Computed values

formula  symmetry  case  method  remark  result  experiment
Cs2SnI6  Fm-3m  on the r2SCAN+rVV10 structure  DD-r2SCANH  -  calculated min. direct gap 1.39 eV  -
LiBaB9O15  R-3c  -  BLYP  -  atomic volume 12 Å³ per atom  volume 11.37 Å³/atom (293 K, diffraction)
La$_4$Cu$_6$MnS$_{10}$  P$\bar{1}$  -  PBE0  -  atomic volume 19 Å³ per atom  volume 19.36 Å³/atom (diffraction)
monoclinic LaVO$_4$  -  -  B3LYP  the highest polar mode's  Γ-point TO mode frequency 886 cm^-1  -
ICl  P21/c  -  hybrid DFT (HSE06)  it relaxed far from the starting structure  calculated min. direct gap 3.15 eV  -
Cu3Au-type HfRh$_3$  -  -  vdW-DF-cx  -  formation energy from the elements -0.8 eV/atom  -
rocksalt PbTe  -  -  SCAN  -  speed of sound for longitudinal waves 3.08 km/s; shear wave velocity 1.80 km/s; Debye temperature θ$_D$ 176 K  longitudinal speed of sound 2900 m/s (NaCl type), transverse speed of sound 1610 m/s (300 K, ultrasonic pulse-echo), Debye temperature 125 K (cubic, single crystal)
ErVO4  I41/amd  -  rev-vdW-DF2  4f levels left out  calculated min. direct gap 2.87 eV  -